{"compound": "InGaO3", "space_group": "R32", "method": "HSE06@PBE", "calculated minimum direct energy gap [eV]": 3.348, "observed": "InGaO3 (β-Ga2O3 type, C2/m): band gap 3.3 eV (approximate)"}
{"compound": "In2GeSiO7", "space_group": "Cm", "system": "+3% biaxial strain in the (001) plane", "method": "HSE06@PBE", "calculated minimum direct energy gap [eV]": 3.977}
{"compound": "α-quartz SiO2", "space_group": "P3121", "method": "HSE06", "calculated minimum direct energy gap [eV]": 7.806, "observed": "SiO2 (P42/mnm): optical gap 8.75 eV (single crystal, 290 K, optical absorption threshold)"}
{"compound": "GaAlSb2", "space_group": "P-4m2", "system": "+3% uniaxial strain along [110], other dimensions held", "method": "HSE06", "calculated minimum direct energy gap [eV]": 0.682}